Computed values

Within GGA-PBEsol, CaZnO2 [#115] (-0.75% biaxial strain in the (001) plane) is found to have a lowest Γ-point phonon frequency excluding acoustic modes (imaginary reported as negative) of 192.2 cm⁻¹. hcp Hf was studied in SevenNet-l3i5 (machine-learned potential), where its volume equals 22.5 Å^3/atom. Measurements on Hf (P63/mmc) find a volume of 22.38 Å³/atom (diffraction). Within r²SCAN, WSe3 [#221] is found to have a DOS near E_F (about ±0.2 eV) of 0.667 states/eV per atom. Within WC, Rb4SnO4 [#2] (+1% uniaxial strain along [100]) is found to have an effective mass of electrons of 0.41 m0. Within GW (G₀W₀@PBEsol), Li3Sb [#225] (-2.4% biaxial strain in the (111) plane) is found to have a calculated minimum direct band gap of 3.161 eV. Experiment gives Li3Sb (Fm-3m) a smallest direct gap of 3.1 eV (film, optical). BaO [#129] was studied in rev-vdW-DF2, where its volume equals 21.3 Å^3/atom. Within PBE0@PBE, w-BN [P63mc] is found to have a calculated minimum direct band gap of 10.70 eV. As measured, BN (hexagonal (layered), P63/mmc) has a smallest direct gap of 6.42 eV (film, 300 K, photocurrent excitation spectroscopy). NiCu4 [#12] (-1.5% biaxial strain in the (001) plane) was studied in WC, where its DOS near E_F (about ±0.2 eV) equals 0.442 states/eV per atom, its strain energy per atom equals 3.538 meV atom⁻¹ and its ⟨σ_∥⟩ (tension positive) equals -3.849 GPa.